Computed values

MgTi2O4 in Fd-3m, +1.2% uniaxial strain along [111] by DFT-PBEsol -> calculated band gap 0.00 eV
rhombohedral HfTi2Cr2N5 in R3m, +2.4% biaxial strain in the (0001) plane, other dimensions held by HSE12 -> magnetic moment 0.55 μB/atom
VRh in P4/mmm by WC -> average volume per atom 13.3 Å³ per atom; vs observed: volume = 13.58 Å³/atom (diffraction)
trigonal Ge7Si2C3 in P3m1 by PET-OMAD-S (machine-learned potential) (remark: without LO-TO splitting) -> top zone-centre optical mode 687 cm^-1
orthorhombic CuNi in Pmma, on the lattice of CuPt by DFT-r2SCAN -> DOS near E_F (about ±0.2 eV) 0.953 states/eV per atom, average band velocity magnitude at E_F 2.956 10⁵ m/s, spin polarisation near the Fermi level -64.59 %, shear modulus (VRH average) 31.99 GPa, E_VRH 79.35 GPa, maximum local spin moment 0.662 Bohr magnetons; vs observed: Cu0.5Ni0.5 (alloy, Fm-3m): Young's modulus = 200 GPa (film, homogeneous annealed foil, (111) texture, in-plane, microtensile test)
rhombohedral Ga2Al2B3As7 in R3m, +3% biaxial strain in the (0001) plane by DFT-HSE06 -> calculated minimum direct energy gap 0.765 eV, energy relative to the unstrained structure 19.77 meV atom⁻¹, half-trace of the in-plane stress tensor (compression negative) 5.415 GPa
cubic MgIrNiGa in F-43m by DFT-HSE06 -> average volume per atom 13.5 Å³ per atom
triclinic C7H6ClNO4S in P-1, -1% uniaxial strain along [001] by rVV10 -> lattice parameter c 8.547 Å, mean nearest-neighbour (NN) spacing 1.248 Å, shortest bond length from H to its first coordination sphere 1.088 Å, maximum distance from H to its first-shell neighbors 1.099 Å; vs observed: C7H6ClNO4S (P-1): a = 6.975, b = 8.231, c = 8.789 Å (298 K, on the paper's own axes)